At the DFT-r2SCAN level, PbCdSSe (R-3m) shows a conduction-band effective mass of 0.20 m₀. According to DFT (LDA), the tin platinum sulfide SnPtS4 (P3m1) (-3% biaxial strain in the (0001) plane) has a conduction-band effective mass of 0.52 m₀. According to DFT-r2SCAN, Tl2PdF3Br (Amm2) has a calculated energy band gap of 1.44 eV. According to DD-RSH-CAM, RbBrI6 (R-3m) has a calculated minimum direct band gap of 2.432 eV. According to rSCAN, LiF2H (R-3m) (+4.5% biaxial strain in the (11-20) plane, other dimensions held) has an E_strain of 15.45 meV per atom and a half-trace of the in-plane stress tensor (compression negative) of 6.938 GPa. At the DFT-PBEsol level, La2Sn2O7 (Fd-3m) (-3% uniaxial strain along [110]) shows an E_strain of 9.022 meV per atom and a uniaxial stress (tension positive) of -6.763 GPa. According to DFT-r2SCAN, CuAl2-type AgIn2 (+1.5% uniaxial strain along [110]) has a cell volume per atom of 22.5 Å^3/atom. When unstrained AgIn2 (I4/mcm) is measured, the volume is 22.17 Å³/atom (diffraction). According to DFT-PBEsol, Zr2Ta2NbCo (C2/m) (+1% uniaxial strain along [001]) has a DOS within ~0.2 eV of EF of 0.790 states/eV per atom, an E_strain of 0.902 meV per atom and a uniaxial stress (tension positive) of 1.616 GPa. According to PET-MAD-S 1.6 (machine-learned potential), ordered Ge0.9Sn0.1 (I-4) (+1.6% biaxial strain in the (001) plane) has a cell volume per atom of 24.5 Å^3/atom. According to optB86b-vdW+SOC, the Nb-Au-Co compound NbAu2Co (P4/mmm) has a total magnetic moment per atom of 0.42 μ_B/atom. According to DFT-r2SCAN, CrCu2 (I4/mmm) (remark: not the ground state; doubtful) has a cell volume per atom of 11.4 Å^3/atom. At the PBE0 level, the silver lithium titanium sulfide Ag2Li2TiS4 (I-42m) (-1% uniaxial strain along [001]) shows a calculated minimum direct band gap of 3.910 eV and a median optical transition energy of 6.705 eV. According to DFT-r2SCAN, SrCuGe (P63/mmc) has a DOS within ~0.2 eV of EF of 0.732 states/eV per atom, a polycrystalline shear modulus in the Voigt-Reuss-Hill approximation of 29.05 GPa, a Young's modulus (Voigt–Reuss–Hill average) of 74.81 GPa, a C11 of 108.8 GPa, a C12 of 62.19 GPa and a C13 of 27.52 GPa. At the r2SCAN+D3(BJ) level, C28H16S2 (P21/c) shows a lattice parameter along the a axis of 12.30 Å, a unit-cell edge length b of 4.671 Å, a unit-cell edge length c of 16.90 Å, a theoretical density of 1.523 g cm⁻³, a ⟨dNN⟩ of 1.192 Å and an angle β between the conventional lattice vectors a and c of 110.8 degrees. In experiments on it, a = 12.339, b = 4.748, c = 16.949 Å (single crystal, 113 K, single-crystal X-ray diffraction, on the paper's own axes). At the DFT (LDA) level, CsRbH2Cl4 (I422) (at 1 GPa) (remark: doubtful) shows a direction-averaged hole mass mh (harmonic mean) of 1.307 m₀. According to DFT-r2SCAN, the Sc-Rh-In compound ScRh4In3 (Pmmm) (-3% uniaxial strain along [010]) has a cell volume per atom of 16.4 Å^3/atom. At the DFT-r2SCAN level, the Ru-Cu compound Ru3Cu4 (R3m) shows an E_f of 0.19 eV atom⁻¹. According to mBEEF, the Pt-Ni-In compound PtNi2In4 (R-3m) (-1.5% uniaxial strain along [0001]) has a calculated energy band gap of 0.00 eV. At the DFT-r2SCAN level, Hf3B2N (P-3m1) shows a lattice parameter along the a axis of 3.313 Å, a unit-cell edge length c of 8.276 Å, a theoretical density of 12.06 g cm⁻³, a ⟨dNN⟩ of 2.347 Å, a shortest B–neighbor distance in the first coordination shell of 2.373 Å and a longest B–neighbour distance in the first coordination sphere of 2.380 Å. At the PET-OMat-S (machine-learned potential) level, the Mo-Mn-Fe-Zn compound MoMnFeZn (F-43m) shows a lowest optical phonon frequency at Γ (imaginary shown as negative) of 163.2 cm^-1. At the r2SCAN+SOC level, Ta6CrMo5 (Immm) shows a DOS within ~0.4 eV of EF of 0.809 states/eV per atom. At the DFT-PBEsol level, a sheet of Bi2O2ClBr (+1% biaxial strain in its plane) (remark: without LO-TO splitting) shows a highest phonon wavenumber at q = 0 (without LO–TO splitting) of 511 cm^-1. According to vdW-DF-C09, BaAgPO4 (P-421m) (remark: doubtful: it relaxed to a cell whose proportions differ from the given one's by over 8%) has an E_f of -2.09 eV atom⁻¹. At the DFT-HSE06 level, the lanthanum bismuth sulfide La4BiS7 (P-4m2) (at 2 GPa) shows a calculated energy band gap of 0.00 eV. According to DFT-PBEsol, the Ti-Ir-Al compound Ti4IrAl5 (P4/mmm) has a cell volume per atom of 15.4 Å^3/atom. At the DFT-PBEsol level, Pb4Sn3S6Se (Cm) (at 2 GPa) shows a lattice parameter along the a axis of 13.61 Å, a unit-cell edge length b of 4.101 Å, a unit-cell edge length c of 12.30 Å, a theoretical density of 7.080 g cm⁻³, a ⟨dNN⟩ of 2.863 Å and a shortest Sn–neighbor distance in the first coordination shell of 2.791 Å. According to r2SCAN+rVV10+SOC, the Cs-Hg compound CsHg (P-1) has a DOS within ~0.2 eV of EF of 0.728 states/eV per atom. According to EAM (force field), the Co-Pd-Ni compound CoPd2Ni2 (I4mm) has a lowest optical phonon frequency at Γ (imaginary shown as negative) of 90.60 cm^-1. At the revPBE0 level, NaLiMgZrSe4 (P2/m) (-0.5% uniaxial strain along [100]) shows a calculated minimum direct band gap of 2.060 eV. At the vdW-DF-cx level, GeBi2S2Te2 (Imm2) (at 6 GPa) shows a cell volume per atom of 26.7 Å^3/atom. At the rev-vdW-DF2 level, ordered Hf0.8Zr0.2S1.8Te0.2 (P3m1) shows an E_f of -1.63 eV atom⁻¹. At the SevenNet-0 (machine-learned potential) level, Cu2HPTe4 (P1) shows a B0 of 30 GPa.